We ran DFT-PBEsol on NaCl-type CsI (-3% (001) biaxial strain) and found that its V/N is 52.9 Å³ per atom. Experiment gives unstrained CsI (Pm-3m) a volume of 47.62 Å³/atom (diffraction).
We ran r²SCAN+rVV10 on ZrMoS4 in P-6m2 (-2.4% biaxial strain in the (0001) plane) and found that its V/N is 19.4 Å³ per atom.
We ran SevenNet-0 (machine-learned potential) on TiAl2 in P-3m1, No. 164 and found that its V/N is 16.3 Å³ per atom. Measurements on TiAl2 (Cmmm) find a volume of 16.09 Å³/atom (diffraction).
We ran DFT-PBE on PtPd2NiGe4 in Pm (-1% uniaxial strain along [100]) and found that its V/N is 16.0 Å³ per atom.
When Ca3Ga in Fm-3m, No. 225 (under an applied pressure of 4 GPa) is calculated with DFT-r2SCAN, the V/N is 26.7 Å³ per atom.
When ZrSiTe in P4/nmm, No. 129 is calculated with DFT-PBEsol, the V/N is 20.8 Å³ per atom. Measurements on ZrSiTe (P4/nmm) find a volume of 21.58 Å³/atom (diffraction).
We ran PET-OMat-S (machine-learned potential) on BaLa2ZrO6 in P21/c, No. 14 (uniaxially strained by -1% along [010]) and found that its V/N is 17.5 Å³ per atom.
We ran CHGNet 0.3.0+D3(BJ) (machine-learned potential) on NiBr2 in R-3m, No. 166 (+0.8% (0001) biaxial strain) and found that its V/N is 22.2 Å³ per atom. When unstrained NiBr2 (R-3m) is measured, the volume is 24.21 Å³/atom (diffraction).
We ran rigid-ion Morse (force field) on Li4ZrTiSi2O10 in P4mm, No. 99 (-1.2% (001) biaxial strain) (remark: doubtful: it relaxed to a cell whose proportions differ from the given one's by over 8%) and found that its V/N is 10.2 Å³ per atom.
When Sr2AlNbO6 in P4/mmm, No. 123 is calculated with DFT-PBE, the V/N is 12.3 Å³ per atom.
We ran vdW-DF2 on C15 CaIr2 and found that its V/N is 19.7 Å³ per atom.
When Hf5MoC4 in P-3m1, No. 164 (under an applied pressure of 2 GPa) is calculated with DFT-PBEsol, the V/N is 14.2 Å³ per atom.
We ran DFT-PBEsol on La2CH in R-3m, No. 166 and found that its V/N is 18.9 Å³ per atom.
When CdMgS2 in P3m1 is calculated with DFT-PBE, the V/N is 24.6 Å³ per atom.
When ScGaO3 in P63/mmc, No. 194 (-1.2% (11-20) biaxial strain) is calculated with DFT-PBEsol, the V/N is 10.8 Å³ per atom.
When CaSrTi2O6 in Pmm2, No. 25 (-1.5% (001) biaxial strain) is calculated with PET-OMat-S (machine-learned potential), the V/N is 12.6 Å³ per atom.